Simulation summary

formula & space group & system & method & result & observed \\
\hline
Ba$_{2}$PCl & R-3m & - & LDA & softest optical mode frequency at q = 0 (negative if unstable) 77.48 1/cm & - \\
hcp Pd & P63/mmc & - & GGA-PBEsol & softest optical mode frequency at q = 0 (negative if unstable) 69.10 1/cm & - \\
ZrTi$_{2}$Pb$_{2}$Sn$_{2}$ & Fmmm & - & PET-MAD-S 1.6 (machine-learned potential) & softest optical mode frequency at q = 0 (negative if unstable) -54.90 1/cm & - \\
AgAuI$_{2}$ & P3m1 & - & GGA-PBEsol & softest optical mode frequency at q = 0 (negative if unstable) 10.93 1/cm & - \\
hexagonal molybdenum monophosphide & - & - & GGA-PBE & softest optical mode frequency at q = 0 (negative if unstable) 392.3 1/cm & - \\
Ta$_{2}$NbBiO$_{10}$ & Amm2 & - & PET-MAD-S 1.6 (machine-learned potential) & softest optical mode frequency at q = 0 (negative if unstable) 40.06 1/cm & - \\
AlTaO$_{4}$ (aluminum orthotantalate) & I-4m2 & under biaxial strain of -2% in the (001) plane & GGA-PBE & softest optical mode frequency at q = 0 (negative if unstable) 182.9 1/cm; mean clamped-ion dielectric constant 4.412; orientationally averaged refractive index in the long-wavelength limit 2.100; linear birefringence (e-ray index minus o-ray index) 0.021 & - \\
Bi$_{2}$S$_{3}$ (bismuth sulphide) & - & sheet, isotropic in-plane strain of +1.2% & GGA-PBEsol & softest optical mode frequency at q = 0 (negative if unstable) 40.14 1/cm & - \\
CuAl$_{2}$Se$_{4}$ & Fd-3m & - & GGA-PBEsol & softest optical mode frequency at q = 0 (negative if unstable) 85.03 1/cm & - \\
Y2Sc2GaN5 & R3m & - & PET-OMAD-S (machine-learned potential) & softest optical mode frequency at q = 0 (negative if unstable) 78.93 1/cm & - \\
Au$_{2}$PdIn & P4/mmm & ε$_{biax}$ = -3% in the (001) plane, all other strains zero & GGA-PBEsol & softest optical mode frequency at q = 0 (negative if unstable) 88.44 1/cm & - \\
alpha-quartz germanium(IV) oxide & P3$_{1}$21 & - & LDA & softest optical mode frequency at q = 0 (negative if unstable) 123.2 1/cm; mean clamped-ion dielectric constant 3.240; orientationally averaged refractive index in the long-wavelength limit 1.800; linear birefringence (e-ray index minus o-ray index) 0.035 & refractive index = 1.735 (quartz), size of the birefringence = 0.04 (hexagonal); GeO2 (P42/mnm): electronic permittivity = 4.4 (along c) \\
InGa3TeSe3 & P3m1 & +0.75% biaxial strain in the (0001) plane & PBE+D3(BJ) & softest optical mode frequency at q = 0 (negative if unstable) 18.65 1/cm & - \\
monoclinic NiTi & - & under biaxial strain of -3% in the (010) plane & r²SCAN & softest optical mode frequency at q = 0 (negative if unstable) 162.9 1/cm & - \\
K$_{2}$IrF$_{6}$ (potassium hexafluoroiridate(IV)) & P-3m1 & - & MACE-MPA-0 (machine-learned potential) & softest optical mode frequency at q = 0 (negative if unstable) -31.27 1/cm & - \\
GaBiO3 & R-3c & - & GGA-PBE & softest optical mode frequency at q = 0 (negative if unstable) -144.4 1/cm & - \\
WSeTe & - & sheet & r²SCAN & softest optical mode frequency at q = 0 (negative if unstable) 83.65 1/cm & - \\
CaZn$_{2}$N$_{2}$ & P-3m1 & - & PET-MAD-S 1.6 (machine-learned potential) & softest optical mode frequency at q = 0 (negative if unstable) 154.1 1/cm & - \\
NaBiZr2O6 & P4/mmm & - & MACE-MPA-0+D3(BJ) (machine-learned potential) & softest optical mode frequency at q = 0 (negative if unstable) -174.2 1/cm & - \\
Sc$_{2}$SeTe$_{2}$ & - & sheet & PET-OMat-S (machine-learned potential) & softest optical mode frequency at q = 0 (negative if unstable) 45.14 1/cm & - \\
cubic strontium hafnium oxide & Pm-3m & - & r²SCAN & softest optical mode frequency at q = 0 (negative if unstable) 33.74 1/cm & - \\
PdInSi & I4mm & - & PET-OMat-S (machine-learned potential) & softest optical mode frequency at q = 0 (negative if unstable) 48.89 1/cm & - \\
In$_{6}$PAs$_{5}$ & Pm & - & MACE-MPA-0 (machine-learned potential) & softest optical mode frequency at q = 0 (negative if unstable) 40.87 1/cm & - \\
TaTe$_{2}$ (tantalum(IV) telluride) & - & sheet, isotropic in-plane strain of +3% & r²SCAN & softest optical mode frequency at q = 0 (negative if unstable) 93.24 1/cm & - \\
GeSi2O6 & C2 & +1.5% shear strain between [010] and [100] & GGA-PBEsol & softest optical mode frequency at q = 0 (negative if unstable) 118.3 1/cm & - \\
YSc$_{2}$N$_{3}$ & P-3m1 & - & GGA-PBEsol & softest optical mode frequency at q = 0 (negative if unstable) 152.6 1/cm & - \\
Fe$_{3}$Co$_{3}$Ga$_{2}$C & P4mm & - & PET-OMat-S (machine-learned potential) & softest optical mode frequency at q = 0 (negative if unstable) 131.3 1/cm & - \\
TiW & Pm-3m & -2.4% axial strain in the [111] direction & GGA-PBE & softest optical mode frequency at q = 0 (negative if unstable) 238.8 1/cm & - \\
CdZn$_{2}$Te$_{3}$ & P6$_{3}$mc & - & GGA-PBEsol & softest optical mode frequency at q = 0 (negative if unstable) 21.32 1/cm & - \\
KNbSe$_{2}$ & P6$_{3}$/mmc & under biaxial strain of -3% in the (0001) plane & PET-OMAD-S (machine-learned potential) & softest optical mode frequency at q = 0 (negative if unstable) 40.73 1/cm & - \\
ThCr2Si2-type BaRu$_{2}$As$_{2}$ & - & - & GGA-PBE & softest optical mode frequency at q = 0 (negative if unstable) 73.49 1/cm & - \\
sphalerite (zinc monosulfide) & - & +1.5% [110]/[001] shear strain & GGA-PBEsol & softest optical mode frequency at q = 0 (negative if unstable) 278.8 1/cm & - \\